{"compound": "iron thallium oxide (FeTlO3)", "space_group": "R-3", "method": "PBEsol+SOC", "remark": "not the ground state", "net spin moment [μB/atom]": 0.52}
{"compound": "sodium indium chloride (Na3InCl6)", "space_group": "R-3", "method": "rMS-RPBEl", "calculated widest band gap in the vicinity of the Fermi level [eV]": 4.300, "calculated energy separation between the highest filled and lowest empty states [eV]": 4.300}
{"compound": "B20 NiSi", "space_group": "P213", "system": "V substituting for Ni, 1 in 16", "method": "PBEsol", "N(E) within ~0.4 eV of E_F [states/eV per atom]": 0.316}
{"compound": "ZrAuIn intermetallic", "space_group": "F-43m", "system": "(110) slab, 15.9 Å thick", "method": "PBEsol", "workfunction [eV]": 4.12}
{"compound": "ThCr2Si2-type ErFe2Ge2", "space_group": "I4/mmm", "method": "HSE06", "N(E) within ~0.2 eV of E_F [states/eV per atom]": 0.242, "electron spin polarization in an energy window around E_F [%]": 9.44, "highest spin magnetic moment among all atomic sites [μB]": 2.975}
{"compound": "niobium cobalt arsenide (Nb4CoAs)", "space_group": "P4/mcc", "system": "neutral cobalt on the niobium site, 24-atom simulation cell", "method": "r2SCAN", "N(E) within ~0.4 eV of E_F [states/eV per atom]": 0.797}
{"compound": "Pb2STe", "space_group": "R3m", "system": "(11-20) slab, 6.4 Å thick", "method": "LDA", "surface energy γ [J/m^2]": 0.41}
{"compound": "Mg3WN4", "space_group": "Pmn21", "system": "Ta substituting for W, 1 in 4", "method": "DD-r²SCANH", "total magnetic moment per cell [μB]": 1}
{"compound": "Zn2NI", "space_group": "Pnma", "method": "HSE06", "calculated minimum direct energy gap [eV]": 2.906}
{"compound": "ZrTi2Fe3 intermetallic", "space_group": "P4/mmm", "method": "optB88-vdW", "N(E) within ~0.4 eV of E_F [states/eV per atom]": 0.581}
{"compound": "SrMgLaIn intermetallic", "space_group": "P4mm", "system": "(110) slab, 13.9 Å thick", "method": "rVV10", "workfunction [eV]": 3.38}
{"compound": "LiAgHgSnS3Te", "space_group": "P1", "method": "PBEsol", "ΔE_f [eV per atom]": -0.43}
{"compound": "AlPSe3", "space_group": "C2/m", "system": "neutral Se vacancy (next to 2 Al and 1 P), 30-atom cell", "method": "LDA", "remark": "doubtful: the moment doesn't fit the electron count, so bands are partly filled on this k-mesh", "total magnetic moment per cell [μB]": 0.993, "highest spin magnetic moment among all atomic sites [μB]": 0.224}
{"compound": "mercury lead oxide (HgPbO3)", "space_group": "R-3", "method": "r2SCAN", "lattice constant a [Å]": 5.782, "lattice constant c [Å]": 15.04, "ρ [g/cm^3]": 10.43, "average distance from each atom to its closest neighbor [Å]": 2.182, "shortest nearest-neighbor distance [Å]": 2.162}
{"compound": "Ni2In3 intermetallic", "space_group": "P-3m1", "system": "nickel-site niobium, 1 out of 12", "method": "r2SCAN", "lattice constant a [Å]": 4.433, "lattice constant c [Å]": 5.334, "mean dopant-site bond length (CN = 11) [Å]": 2.821, "change in average atomic volume [%]": 3.175}
{"compound": "CrRh3 intermetallic", "space_group": "P-6m2", "system": "(11-20) slab, 8.0 Å thick", "method": "r²SCAN+rVV10", "calculated VBM–CBM gap [eV]": 0.00}
{"compound": "YInO3", "space_group": "P63cm", "system": "Mo substituting for In, 1 in 6", "method": "LDA", "calculated widest band gap in the vicinity of the Fermi level [eV]": 1.270, "calculated energy separation between the highest filled and lowest empty states [eV]": 0.000, "experiment": "undoped YInO3 (P63cm): band gap 3.8 eV (powder, diffuse reflectance edge)"}
{"compound": "C54 TiGe2", "method": "optB88-vdW", "ΔE_f [eV per atom]": -0.33}
{"compound": "MgS", "space_group": "P42/mnm", "system": "(100) surface, 10.2 Å film", "method": "vdW-DF-cx", "calculated VBM–CBM gap [eV]": 3.50}
{"compound": "RhCu5", "space_group": "P4/mmm", "system": "(101) surface, 10.0 Å film", "method": "r²SCAN+SOC", "workfunction [eV]": 4.59}
{"compound": "MgHf5N6", "space_group": "C2/m", "method": "PBEsol", "bulk modulus B_0 [GPa]": 268}
{"compound": "Bi3Sb3S4Te5", "space_group": "P1", "system": "bismuth-site magnesium (next to 3 S and 3 Te), 1 out of 6", "method": "BEEF-vdW", "remark": "doubtful: it includes the strain energy of another functional's geometry", "substitution energy [eV]": -1.19}
{"compound": "potassium nickel bromide (K2NiBr5)", "space_group": "I4mm", "system": "neutral hydrogen in an interstitial position, 32-atom simulation cell", "method": "vdW-DF2", "total magnetic moment per cell [μB]": 3, "highest spin magnetic moment among all atomic sites [μB]": 0.574}
{"compound": "HfPtPd2 intermetallic", "space_group": "Cmcm", "system": "(001) slab, 6.9 Å thick", "method": "HSE06", "calculated VBM–CBM gap [eV]": 0.00}
{"compound": "ZnCrAlS4", "space_group": "Imma", "method": "vdW-DF-cx", "highest spin magnetic moment among all atomic sites [μB]": 2.996}
{"compound": "MgLa2 intermetallic", "space_group": "Cmcm", "system": "(001) slab, 8.6 Å thick", "method": "r2SCAN", "remark": "doubtful: the cells may differ in a second way, such as a distortion that only some of them made, so their differences needn't come from the stated change", "workfunction [eV]": 3.10}
{"compound": "silver scandium oxide (AgScO2)", "space_group": "C2/m", "method": "HISS", "median photon energy hν for optical transitions [eV]": 8.094}
{"compound": "magnesium lead tin sulfide (MgPb2SnS4)", "space_group": "P-1", "system": "magnesium-site bismuth, 1 out of 4", "method": "SG4", "remark": "doubtful", "substitution energy [eV]": 2.33}
{"compound": "NaIn3 intermetallic", "space_group": "Pm-3m", "system": "neutral missing indium atom, 32-atom simulation cell", "method": "r2SCAN", "N(E) within ~0.4 eV of E_F [states/eV per atom]": 0.380}
{"compound": "CoCu3Al4 intermetallic", "space_group": "P4/mmm", "system": "(110) slab, 10.3 Å thick", "method": "r²SCAN+rVV10", "surface energy γ [J/m^2]": 1.55}
{"compound": "D019 Ti3Sn", "space_group": "P6_3/mmc", "system": "tin-site magnesium, 1 out of 6", "method": "HSE06", "substitution energy [eV]": 1.79}
{"compound": "tin silicide (SnSi3)", "space_group": "Pm", "system": "neutral missing silicon atom (site 2 of 9), Si-rich environment, 24 atoms per supercell", "method": "r2SCAN", "formation energy [eV]": 1.00}